* tetragonal Lu2IrCo [P4/mmm], P = 10 GPa: GGA-PBEsol (remark: doubtful: the k-mesh, or the interpolation on it, may be too coarse) DOS near EF (about ±0.2 eV) 0.406 states/eV per atom
* monoclinic CdGa4P4Se [Cm]: GGA-PBEsol (remark: doubtful: it relaxed to a cell whose proportions differ from the given one's by over 8%) cell volume per atom 21.4 A^3/atom
* hexagonal Zr2S [P63/mmc], P = 2.5 GPa: rev-vdW-DF2 DOS near EF (about ±0.2 eV) 0.424 states/eV per atom
* monoclinic ordered TaTe4I0.5Cl0.5 [C2]: HSE06+D3(BJ) computed band gap 0.69 eV
* monoclinic Sr2SnIrO6 [C2/m]: BEEF-vdW net magnetic moment μ 0.10 μ_B/atom
* monoclinic HfSeS4 [P2/m]: r2SCAN+D3(BJ) reciprocal of the direction-averaged inverse hole effective mass 0.226 m₀, GH 25.17 GPa, Hill-averaged Young's modulus 61.72 GPa, Poisson's ratio (Voigt–Reuss–Hill average) 0.226
* monoclinic LaWO4 [C2/c]: MACE-MPA-0 (machine-learned potential) cell volume per atom 14.1 A^3/atom
* cubic LaB6 [Pm-3m]: DFT-LDA formation energy per atom -0.57 eV atom⁻¹; vs observed: formation enthalpy -400.4 kJ/mol, or -0.5928 eV/atom (298 K, solution calorimetry in Pt)
* orthorhombic Pd3S [Cmcm]: GGA-PBEsol cell volume per atom 15.2 A^3/atom
* trigonal BaTaIrO6 [P312]: GGA-PBEsol (remark: doubtful) formation energy per atom -2.13 eV atom⁻¹
* trigonal PoBiBr [P3m1], +2% [11-20] uniaxial strain: HSE06+D3 computed band gap 1.18 eV
* YRu3AlBi [P-6m2]: HSE net magnetic moment μ 0.25 μ_B/atom
* trigonal CaSnTeO6 [P312], +1% [1-100] uniaxial strain: SG4 reciprocal of the direction-averaged inverse hole effective mass 3.542 m₀, strain energy per atom 0.650 meV atom⁻¹, uniaxial stress σ (positive in tension) 1.672 GPa
* rhombohedral InGa6P4As3 [R3m]: HSE computed band gap 1.65 eV
* V3B2 [P4/mbm]: vdW-DF-cx optical reflectivity at a wavelength of 589 nm 53.63 %, n(589 nm) 3.839, k at 589 nm 3.115, n(193 nm) 1.347, k at 193 nm 2.496
* rhombohedral Y3Si [R-3m]: r²SCAN ρ_calc 4.021 g/cm^3, average nearest-neighbour interatomic distance 3.075 Å, lattice parameter a 3.781 Å, cell length c 29.50 Å, mean Si-site bond distance (CN = 6) 2.840 Å
* monoclinic HfZr2S3Te3 [Cm], (001)-plane biaxial strain: +2.4%: r2SCAN+D3(BJ) lattice parameter a 20.18 Å, unit-cell parameter b 3.877 Å, cell length c 6.441 Å, ρ_calc 5.560 g/cm^3, average nearest-neighbour interatomic distance 2.660 Å, shortest S–neighbor distance in the first coordination shell 2.495 Å
* H4MnAs3NS6 [R3]: r2SCAN0 largest single-site spin moment (m_max) 4.601 μ_B
* rhombohedral Cd7SSe5Te [R3m]: GGA-PBEsol formation energy per atom -0.44 eV atom⁻¹
* monoclinic HgSbAs [C2/m]: rev-vdW-DF2 ρ_calc 8.079 g/cm^3, average nearest-neighbour interatomic distance 2.718 Å, lattice parameter a 11.17 Å, unit-cell parameter b 3.406 Å, cell length c 8.674 Å, β (conventional cell) 98.14 degrees
* hexagonal Sb2O3 [P63mc], P = 12 GPa: GGA-PBEsol cell volume per atom 12.4 A^3/atom; vs observed: Sb2O3 (Fd-3m) at ambient pressure: volume 17.34 Å³/atom (diffraction)
* hexagonal CSe2 [P63/mmc]: SOGGA11 DOS near EF (about ±0.2 eV) 0.579 states/eV per atom
* orthorhombic C2H4Se2 [Pna21]: r2SCAN+D3(BJ) electron band mass 2.16 m₀
* cubic TaCoSi [F-43m]: GGA-PBEsol (remark: doubtful) reciprocal of the direction-averaged inverse hole effective mass 0.673 m₀